{"compound": "Ag6GaSn", "space_group": "Pmm2, No. 25", "method": "PET-MAD-S 1.6 (machine-learned potential)", "volume [Å^3/atom]": 17.9}
{"compound": "TaCo4Al", "space_group": "P-3m1, No. 164", "system": "antiferromagnetic order between adjacent (11-20) planes", "method": "PBE", "volume [Å^3/atom]": 12.2}
{"compound": "CdPb2Te3", "space_group": "C2, No. 5", "method": "PET-OMat-S (machine-learned potential)", "volume [Å^3/atom]": 35.5}
{"compound": "ordered Ga0.5Al0.5P", "space_group": "P3m1, No. 156", "method": "GFN1-xTB (tight binding)", "volume [Å^3/atom]": 21.9}
{"compound": "LaTiAl2O6", "space_group": "P-3m1, No. 164", "method": "PBE", "volume [Å^3/atom]": 11.9}
{"compound": "ilmenite sodium bismuthate(V)", "space_group": "R-3, No. 148", "method": "PBEsol", "volume [Å^3/atom]": 14.5, "observed": "volume 14.30 Å³/atom (diffraction)"}
{"compound": "B2 TiRh", "space_group": "Pm-3m", "method": "r²SCAN", "volume [Å^3/atom]": 14.8, "observed": "TiRh (P4/mmm): volume 14.95 Å³/atom (diffraction)"}
{"compound": "ordered Sc0.8Al0.2N", "space_group": "Immm, No. 71", "system": "biaxially strained by +2.4% in the (010) plane", "method": "PET-MAD-S 1.6 (machine-learned potential)", "volume [Å^3/atom]": 11.1}
{"compound": "AlOCl (aluminum oxide chloride)", "space_group": "Pmmn, No. 59", "system": "+2% [100] uniaxial strain", "method": "PBE+D3(BJ)", "volume [Å^3/atom]": 15.1, "observed": "unstrained AlOCl (Pmmn): volume 16.71 Å³/atom (diffraction)"}
{"compound": "Mn2NiAg", "space_group": "P4/mmm, No. 123", "method": "PBE", "volume [Å^3/atom]": 14.5}
{"compound": "Ag4ClI3", "space_group": "P3m1", "system": "-1% uniaxial strain along [11-20]", "method": "PBE+D3(BJ)", "volume [Å^3/atom]": 29.3}
{"compound": "W", "space_group": "Im-3m", "method": "PBEsol", "volume [Å^3/atom]": 15.7, "observed": "volume 15.85 Å³/atom (298 K, diffraction)"}